Rb5AgP2 (space group #194); DFT-r2SCAN; calculated band-gap energy: 0.5 eV
Zr3Ti6SbO20 (space group P1); DFT-r2SCAN; calculated band-gap energy: 1.3 eV
KCuZrSe3 (space group #63); DFT-HSE06; calculated band-gap energy: 1.0 eV; vs lab value: band gap = 0.9 eV (powder, diffuse reflectance)
W7Sb8S14 (space group P3); DFT-HSE06; calculated band-gap energy: 1.1 eV
Cu16B15AsSe16S16 (space group #1); r2SCANh; calculated band-gap energy: 1.4 eV
Mg3WO6 (space group R-3); r2SCANh; calculated band-gap energy: 4.7 eV
PbSc16Si15O56 (space group #166); DFT-HSE06; calculated band-gap energy: 5.2 eV
Cs2TcO3F3 (space group P63mc); DFT-HSE06; calculated band-gap energy: 4.6 eV